Computed values

ZnGeAl (P4mm, #99) by PBE -> volume 18.3 Å³/atom
CoPdNi2 (C2/m), +2% uniaxial strain along [100], other dimensions held by PBEsol -> density of states within about 0.2 eV of the Fermi level 1.202 states/eV per atom, mean Fermi velocity 2.663 10⁵ m/s, spin polarisation near the Fermi level -74.39 %, largest spin moment on one atom 1.842 μB, energy relative to the unstrained cell 5.315 meV/atom, uniaxial stress, positive in tension 7.212 GPa
SrBaTi2O6 (P4/mmm), -1% biaxial strain in the (001) plane by rigid-ion Morse (force field) -> volume 12.3 Å³/atom
Ni3Ag3Sn2 (P-4m2, #115), (110) in-plane biaxial strain of -3% by PET-OMat-S (machine-learned potential) -> energy relative to the unstrained cell 3.840 meV/atom, mean in-plane stress, positive in tension -1.165 GPa
Ga3AlIn2N6 (P31m, #157) by r2SCAN -> volume 12.5 Å³/atom
MnAl (Pm-3m, #221) by PBEsol -> net moment 0.93 μB/atom
TiZr2Al (Fm-3m) by LDA (remark: not the ground state) -> net moment 0.25 μB/atom
MgBi2SnO6 (Cm) by PBE -> volume 14.5 Å³/atom
ReMn3Ru2Si3 (Amm2, #38) by PBE -> energy of formation -0.33 eV/atom
TiSSe, atomically thin sheet, in the ZrSSe lattice by HSE06 (remark: doubtful) -> electron affinity 5.22 eV
Sb2S3, atomically thin sheet by r2SCAN -> calculated band gap 1.42 eV
Fe7Pd (Cmmm, #65), under uniaxial strain of +2% in the [100] direction, other dimensions fixed by PBE -> mean distance to the nearest neighbour 2.477 Å, shortest distance from Pd to its first shell of neighbours 2.555 Å, longest distance from Pd to its first shell of neighbours 3.025 Å
SnSi7 (R3) by LDA -> calculated band gap 0.00 eV
B2 NiAl, (001) in-plane biaxial strain of -1% by PBE (remark: without LO-TO splitting) -> top optical phonon 294 cm-1
ScPb2NbO6 (Amm2, #38) by LDA -> calculated band gap 2.77 eV; vs lab value: ScPb2NbO6 (alloy, Pm-3m): band gap = 3.2 eV (optical absorption edge)
brownmillerite-type Sr2In2O5 by RPBE (remark: doubtful: it includes the strain energy of another functional's geometry) -> energy of formation -1.92 eV/atom
ordered Ga0.2In0.8As (Cm, #8) by r2SCAN -> density 5.502 g/cm³, mean distance to the nearest neighbour 2.570 Å, lattice constant a 14.11 Å, lattice constant b 4.256 Å, lattice constant c 10.43 Å, β of the conventional cell 119.4 °
TiGeO4 (Cmmm, #65), (001) in-plane biaxial strain of -0.8% by optB88-vdW -> calculated band gap 1.15 eV
In2GaAlN4 (P3m1), -1% biaxial strain in the (0001) plane by PBE -> hole mass (harmonic mean over directions) 0.295 m_e
L10 NiPt (P4/mmm, #123) by PBE -> lowest optical phonon at the zone centre (negative if imaginary) 171.0 cm⁻¹
ScAlN2 (P4/mmm), +2% biaxial strain in the (001) plane, other dimensions held by WC -> calculated band gap 0.70 eV
Ba2HfRuO6 (P4/mmm, #123), (001) in-plane biaxial strain of +1.6% by r2SCAN (remark: not the ground state) -> lattice constant a 4.159 Å, lattice constant c 8.092 Å, density 7.712 g/cm³, mean distance to the nearest neighbour 2.202 Å, shortest distance from Ba to its first shell of neighbours 2.851 Å, longest distance from Ba to its first shell of neighbours 2.953 Å
BC2P (Pmm2, #25) by PBEsol -> volume 8.2 Å³/atom
ScYTa2O8 (C2, #5) by PBE0+D3(BJ) -> calculated smallest direct gap 6.365 eV